{"compound": "L12 Ni₃Ge", "method": "GGA-PBEsol", "volume [Å³/atom]": 11.0}
{"compound": "Mo3 Ta1 W1", "space_group": "#107", "method": "LAK", "volume [Å³/atom]": 16.7}
{"compound": "YCu2GeAs", "space_group": "I4mm", "method": "MACE-MPA-0 (machine-learned potential)", "volume [Å³/atom]": 17.2}
{"compound": "SrCaLi2Sn2", "space_group": "P-3m1", "method": "r²SCAN", "volume [Å³/atom]": 27.1}
{"compound": "Ge1 La2 Pt1", "space_group": "#38", "method": "GGA-PBEsol", "volume [Å³/atom]": 25.3}
{"compound": "LaYRu2Ge2Si4", "space_group": "Amm2", "method": "r2SCAN+SOC", "volume [Å³/atom]": 18.1}
{"compound": "ilmenite NiTiO₃", "space_group": "#148", "method": "GGA-PBEsol", "remark": "not the ground state", "volume [Å³/atom]": 9.8, "experiment": "volume = 10.08 Å³/atom (diffraction)"}
{"compound": "zinc-blende MgSe", "space_group": "#216", "method": "GGA-PBEsol", "volume [Å³/atom]": 26.1}
{"compound": "Fe2 Na1 S4 Tl1", "space_group": "#8", "method": "PET-OMat-S (machine-learned potential)", "remark": "not the ground state", "volume [Å³/atom]": 22.4}
{"compound": "Ba1 O2 Zn1", "space_group": "#63", "system": "at a pressure of 8 GPa", "method": "PET-OMat-S (machine-learned potential)", "volume [Å³/atom]": 15.0, "experiment": "Ba1 O2 Zn1 (P3121) at ambient pressure: volume = 17.00 Å³/atom (diffraction)"}
{"compound": "K1 Na1 Sn1 Sr1", "space_group": "#216", "method": "r²SCAN", "volume [Å³/atom]": 33.3}
{"compound": "GaAl3N3P", "space_group": "Amm2", "method": "mBEEF", "volume [Å³/atom]": 12.6}
{"compound": "Au1 In1 Sn2", "space_group": "#123", "method": "r²SCAN", "volume [Å³/atom]": 24.4}
{"compound": "Bi1 O1 Se1", "space_group": "#139", "system": "+2% [001] uniaxial strain", "method": "PET-OMat-S (machine-learned potential)", "volume [Å³/atom]": 21.4}
{"compound": "ordered Hg₀.₇₅Zn₀.₂₅Se₀.₂₅Te₀.₇₅", "space_group": "#6", "method": "MACE-MPA-0 (machine-learned potential)", "volume [Å³/atom]": 33.6}
{"compound": "Ag1 La1 Te2", "space_group": "#166", "method": "PET-OMat-S+D3(BJ) (machine-learned potential)", "volume [Å³/atom]": 30.2}
{"compound": "ordered Y₂Zr₀.₅Ti₀.₅Zn₃", "space_group": "#12", "method": "SevenNet-l3i5 (machine-learned potential)", "volume [Å³/atom]": 21.0}
{"compound": "ordered GaP₀.₂As₀.₈", "space_group": "#119", "method": "r²SCAN", "volume [Å³/atom]": 22.2}
{"compound": "Hf2 Rh1 Zn1", "space_group": "#123", "method": "r²SCAN", "volume [Å³/atom]": 17.5}
{"compound": "thoreaulite (SnTa₂O₆)", "method": "GGA-PBEsol", "volume [Å³/atom]": 12.9, "experiment": "SnTa2O6 (Cc): volume = 12.85 Å³/atom (diffraction)"}
{"compound": "ordered CsBeBr₁.₅Cl₁.₅", "space_group": "#1", "method": "optPBE-vdW", "volume [Å³/atom]": 31.5}
{"compound": "ordered AgInZrTe₀.₅Se₂.₅", "space_group": "#6", "method": "PET-MAD-S 1.6 (machine-learned potential)", "volume [Å³/atom]": 26.4}
{"compound": "As1 Ni6 Si1", "space_group": "#123", "method": "r²SCAN", "volume [Å³/atom]": 10.8}
{"compound": "FeSi-type RuSi", "space_group": "P213", "method": "SevenNet-0 (machine-learned potential)", "volume [Å³/atom]": 13.0}
{"compound": "AgHg2GaTe4", "space_group": "I-42m", "system": "-2.4% biaxial strain in the (001) plane", "method": "r2SCAN+D3(BJ)-ATM+SOC", "volume [Å³/atom]": 31.9}
{"compound": "As4 Cd1 Ge1 In2", "space_group": "#121", "method": "HISS+SOC", "volume [Å³/atom]": 26.3}
{"compound": "Mn5Al2", "space_group": "R-3m", "method": "r²SCAN", "remark": "doubtful", "volume [Å³/atom]": 13.5}
{"compound": "CaIrGe2", "space_group": "R-3m", "method": "optB86b-vdW+U", "volume [Å³/atom]": 19.4}
{"compound": "thortveitite-type In₂Si₂O₇", "system": "+1% [001] uniaxial strain", "method": "HSE", "volume [Å³/atom]": 12.0, "experiment": "unstrained In2Si2O7 (C2/m): volume = 11.89 Å³/atom (300 K, diffraction)"}
{"compound": "N1 Ti3", "space_group": "#182", "method": "HSE", "volume [Å³/atom]": 13.6}
{"compound": "zinc-blende CdSe", "space_group": "F-43m", "system": "+3% biaxial strain in the (111) plane", "method": "WC", "volume [Å³/atom]": 29.3, "experiment": "unstrained CdSe (P63mc): volume = 28.05 Å³/atom (diffraction)"}
{"compound": "Ag3AuSe2", "space_group": "R-3m", "method": "r²SCAN", "volume [Å³/atom]": 29.0, "experiment": "Ag3AuSe2 (I4132): volume = 20.62 Å³/atom (diffraction)"}